Calculations on MgMn2MoO6 (P2_1) with r2SCAN+U yield a mass density of 4.66 g/cm^3 and an E_compound − E_competing phases of 151 meV/atom. Calculations on Cu4LiMg27O32 (Pm-3m) with r2SCAN+U+rVV10 yield a volume of 9.2 Å3/atom. Calculations on Cl5GeTaY3 (Pm) with r2SCAN+rVV10 yield a volume of 24.4 Å3/atom. With r²SCAN, we obtain for Au3BaGaS4 (Pna2_1) a total magnetic moment per atom of 0.00 μB/atom. Calculations on chalcopyrite As2GeZn with r²SCAN yield a volume of 22.5 Å3/atom. Experimentally, it has a volume of 22.40 Å³/atom (diffraction). Calculations on GeSSe3 (P1) (spin-unpolarized) with r2SCAN+rVV10 yield a mass density of 4.29 g/cm^3 and an atomization energy per atom of 3.23 eV per atom. With r²SCAN, we obtain for Mg3RuO5 (C2/m) (no spin) a heat of formation of -2.24 eV per atom. With HSE06, we obtain for α-BiFeO3 a theoretical electronic band gap of 3.55 eV.